Simulation summary

- Ca2MgNSb (No. 123): LDA E_form -1.1 eV/atom
- Mg2NF (No. 141), under biaxial strain of +2% in the (110) plane: PBEsol lattice parameter a 4.209 angstrom, unit-cell edge length c 10.22 angstrom, volumetric mass density 2.996 g/cm³, average distance from each atom to its closest neighbor 2.141 angstrom, minimum distance from Mg to its nearest neighbors 2.141 angstrom, longest Mg–X distance (X = first-shell neighbor) 2.163 angstrom; vs expt.: unstrained Mg2NF (I41/amd): a = 4.186, c = 10.042 Å (diffraction); unstrained Mg2NF (tetragonal, I41/amd): density 3.07 g/cm³ (X-ray density, powder X-ray diffraction)
- N2S3O2 (No. 15), pressure: 6 GPa: PET-OMat-S+D3(BJ) (machine-learned potential) lowest zone-centre optic mode frequency (negative when imaginary) 47.16 cm-1
- HfTiGe2O8 (No. 65): PBEsol (remark: doubtful: two programs disagree under PBEsol) mean phonon thermal conductivity κ_ph at a temperature of 300 K 12.34 W/(m K), average lattice thermal conductivity of the isotopically pure crystal at 300 K 12.46 W/(m K)
- SrAgGe3 (No. 42): r2SCAN+SOC mean atomic volume 22 Å³ per atom
- HfSn2SiO8 (No. 35): LDA (remark: doubtful: it includes the strain energy of another functional's geometry) E_form -2.7 eV/atom
- Ti2Al (No. 189): PBEsol lowest zone-centre optic mode frequency (negative when imaginary) 175.9 cm-1
- Ga3Al5As8 (P3m1): M08-HX calculated smallest direct gap 4.293 eV
- ordered Mg0.375Cd0.625S (No. 160): PET-MAD-S 1.6 (machine-learned potential) mean phonon thermal conductivity κ_ph at a temperature of 300 K 8.725 W/(m K), phonon thermal conductivity perpendicular to the c-axis at 300 K 9.911 W/(m K), lattice thermal conductivity κ_L along c at 300 K 6.353 W/(m K), average lattice thermal conductivity of the isotopically pure crystal at 300 K 9.001 W/(m K)
- wolframite-type ScTaO4 (P2/c), -3% uniaxial strain along [010]: evGW@r2SCAN calculated band gap 6.8 eV
- PdGaAl (No. 216): HSE06 (remark: without LO-TO splitting) highest optical phonon frequency at Γ 247 cm-1
- Na2SnZrSe4 (No. 10): PBEsol mean atomic volume 24 Å³ per atom
- ordered Ga0.2Al0.8N (No. 71): PET-OMat-S (machine-learned potential) polycrystalline shear modulus in the Voigt-Reuss-Hill approximation 178.7 GPa, modulus of elasticity (Hill average) 435.7 GPa, Poisson's ratio from the Hill-averaged bulk and shear moduli 0.219, polycrystalline P-wave velocity 10.24 km/s, transverse elastic wave velocity in the polycrystal 6.142 km/s, Debye temperature from elastic constants 984.3 K
- YLaRu2Sn2 (P4mm), on the lattice of CaLaRu2Sn2: r2SCAN+SOC density of electronic states g(E) within roughly 0.2 eV on either side of the Fermi level 0.654 states/eV per atom
- In2Ga2SbAs3 (No. 5): HSE06 E_form -0.3 eV/atom
- SrScAu2Ga2 (No. 164), using the SrYAu2Ga2 cell parameters: LDA+U density of electronic states g(E) within roughly 0.2 eV on either side of the Fermi level 0.479 states/eV per atom
- CaC2-type yttrium dicarbide, under biaxial strain of -2% in the (001) plane: HSE06 calculated band gap 0.0 eV; vs expt.: unstrained YC2 (CaC2 type (C11a), body-centred tetragonal, I4/mmm): band gap 0 eV (a metal, no gap)
- D019 MoCo3: r2SCAN-L magnetic moment 0.3 μB/atom
- B4PAsSb2 (No. 160), uniaxially strained by -0.5% along [11-20]: DSH calculated smallest direct gap 1.998 eV
- ordered HgS0.75Se0.25 (No. 139): HSE06 mean atomic volume 22 Å³ per atom
- SrY2Al9 (R-3m): r2SCAN e-ph resistivity at 300 K (I ∥ ab) 27.22 μΩ cm, phonon-limited resistivity along the c axis at 300 K 31.59 μΩ cm, dimensionless electron–phonon coupling λ_el-ph 0.314, average distance an electron travels between collisions at 300 K 8.232 nm
- CaMg2N2 (calcium magnesium nitride) (No. 164), uniaxially strained by -0.75% along [0001]: CHGNet 0.3.0 (machine-learned potential) mean atomic volume 13 Å³ per atom
- ordered AgBr0.5Cl0.5 (No. 65): PBEsol volumetric mass density 4.838 g/cm³, average distance from each atom to its closest neighbor 2.564 angstrom, lattice parameter a 9.898 angstrom, length of lattice vector b 10.58 angstrom, unit-cell edge length c 4.343 angstrom, average nearest-neighbor distance around Cl (CN = 4) 2.561 angstrom
- Ta3WCo2 (No. 42): optB86b-vdW density of electronic states g(E) within roughly 0.2 eV on either side of the Fermi level 0.869 states/eV per atom